{"formula": "PtTe2", "sg": "P63mc", "case": "sheet, 1 layer", "lab value": "PtTe2 (1T monolayer, P-3m1): band gap 0.51 eV (monolayer, film, scanning tunneling spectroscopy)", "xc": "HISS+SOC", "calculated bandgap energy [eV]": 0.73}